Calculated properties

When Se (P3121) at ambient pressure is measured, the band gap is 1.8 eV (0 K). trigonal selenium (at 2 GPa) was studied in HSE12, where its calculated bandgap equals 1.47 eV.
Within PBEsol, CdZn4Se3Te2 (R3m) is found to have a formation energy of -0.50 eV per atom.
rhombohedral potassium niobate (+3% uniaxial strain along [11-20]) was studied in PBEsol, where its strain-induced change in total energy equals 4.904 meV/atom and its applied uniaxial stress (σ > 0 for tension) equals 4.722 GPa.
Within PBEsol, Al3P2As (I-4m2) (+0.5% biaxial strain in the (110) plane) (remark: without LO-TO splitting) is found to have a highest-frequency Γ mode without LO–TO splitting of 435 cm^-1.
Within WC, TlScF6 (R-3) (+3.6% uniaxial strain along [0001]) is found to have a volume of 16.0 A^3/atom.
Within r2SCAN+rVV10, SnWMoTe6 (Cm) is found to have a volume of 28.0 A^3/atom.
B3N2P (Imm2) (+3.6% biaxial strain in the (100) plane) was studied in r²SCAN (remark: without LO-TO splitting), where its highest-frequency Γ mode without LO–TO splitting equals 931 cm^-1.
BaCaAu2Zn2 (P-3m1) was studied in r²SCAN, where its ρ_calc equals 7.882 g/cm3, its average nearest-neighbour interatomic distance equals 2.878 Å, its a-axis lattice constant equals 4.581 Å, its c lattice constant equals 8.138 Å and its average distance from the Au site to its 3 nearest neighbors equals 2.645 Å.
Within HSEsol+SOC, TiNbVW (F-43m) (at 6 GPa) is found to have a volume of 15.0 A^3/atom.
Ga4PAs2Sb (R3m) was studied in r2SCAN+SOC, where its volume equals 23.6 A^3/atom.
When BeO (P42/mnm) at ambient pressure is measured, the volume is 6.97 Å³/atom (diffraction). beryllium oxide (P42/mnm) (at 2.5 GPa) was studied in Tersoff (force field), where its volume equals 7.9 A^3/atom.
Ba3Ti2S6 (I4/mmm) (+1% biaxial strain in the (001) plane, other dimensions held) was studied in PBEsol, where its calculated bandgap equals 0.00 eV.
Within mBEEF, Cr2Co (Fd-3m) (-0.5% biaxial strain in the (111) plane) is found to have a strain-induced change in total energy of 0.771 meV/atom and an average in-plane normal stress (+ tensile, − compressive) of -2.157 GPa.
NaPbSb (P4/nmm) was studied in r²SCAN, where its ρ_calc equals 5.697 g/cm3, its average nearest-neighbour interatomic distance equals 3.171 Å, its a-axis lattice constant equals 5.088 Å, its c lattice constant equals 7.926 Å and its average distance from the Pb site to its 4 nearest neighbors equals 3.223 Å.
Zr2CO (P4/mmm) was studied in HSE06 (remark: doubtful: the cell and its end members may not have kept one structure), where its ZrC–ZrO mixing energy (Fm-3m endmembers as reference) equals -154.5 meV/atom.
AlInSe2 (Cm) was studied in r²SCAN, where its formation energy equals -0.71 eV per atom.
KRb3SeSO6 (P3m1) was studied in r2SCAN+D3(BJ) (remark: doubtful: the cell and its end members may not have kept one structure), where its K4SeSO6–Rb4SeSO6 mixing energy (P3m1 endmembers as reference) equals -14.46 meV/atom.
Within r2SCAN+D4, MgHgZn2S4 (R3m) (+2.4% biaxial strain in the (0001) plane, other dimensions held) is found to have a strain-induced change in total energy of 11.37 meV/atom and an average in-plane normal stress (+ tensile, − compressive) of 3.343 GPa.
TiGeO4 (I-4m2) was studied in r²SCAN (remark: without LO-TO splitting), where its highest-frequency Γ mode without LO–TO splitting equals 765 cm^-1.
Within rVV10, BiSbS2Te (P2/m) is found to have a ρ_calc of 6.007 g/cm3, an average nearest-neighbour interatomic distance of 2.838 Å, an a-axis lattice constant of 7.236 Å, a lattice parameter b of 4.177 Å, a c lattice constant of 9.855 Å and a lattice angle β of the conventional cell of 104.1 deg.
Hg2Cu3S5 (R3m) was studied in r2SCAN+D4, where its formation energy equals -0.23 eV per atom.
PbSnSSe (R3m) was studied in vdW-DF2, where its volume equals 30.9 A^3/atom.
Experiment gives ZnSiO3 (C2/c) at ambient pressure a volume of 11.05 Å³/atom (diffraction). ilmenite-type ZnSiO3 (R-3) (at 10 GPa) was studied in BEEF-vdW, where its volume equals 8.9 A^3/atom.
MgBeCd4Se2Te4 (C2) was studied in r²SCAN, where its minimum first-shell distance around Cd equals 2.680 Å and its first-shell Cd bond distance (max.) equals 2.824 Å.